First-principles data

At the LDA level, trigonal Se (P3221) shows a calculated band gap of 0.78 eV. Measurements on Se (P3221) find a band gap of 1.8 eV (298 K).

At the LDA level, Mg3FeTe4 (P-4m2, #115) ((110) in-plane biaxial strain of +1.2%) shows a net spin moment of 0.00 μB per atom.

According to GGA-PBE, Mn6O (P-31m, #162) (uniaxial [0001] strain of +0.5%) has a calculated band gap of 0.00 eV.

At the PW91 level, Ag2CoMnO4 (I-4m2, #119) shows a ΔE_f of -0.69 eV/atom.

According to optB88-vdW, P2Se5 (Fdd2, #43) has a cell volume per atom of 28.9 Å3/atom. Measurements on P2Se5 (P21/c) find a volume of 26.97 Å³/atom (295 K, diffraction).

According to rev-vdW-DF2, TaNbO5 (Pm, #6) (uniaxial [100] strain of +2%) (remark: doubtful) has an electron band mass of 0.72 m0.

According to r²SCAN, AgInAsCl (P3m1) (-1% biaxial strain in the (0001) plane) has a calculated smallest direct gap of 0.727 eV.

At the GGA-PBEsol level, B2 HfRu (Pm-3m, #221) shows a N(E) within ~0.2 eV of E_F of 0.215 states/eV per atom, a mean Fermi velocity ⟨v_F⟩ of 6.688 10⁵ m/s, a Drude ħω_p (rms average over x, y and z) of 4.478 eV and a ⟨ρλ⟩ (orientational average) of 20.20 10⁻¹⁶ Ω m².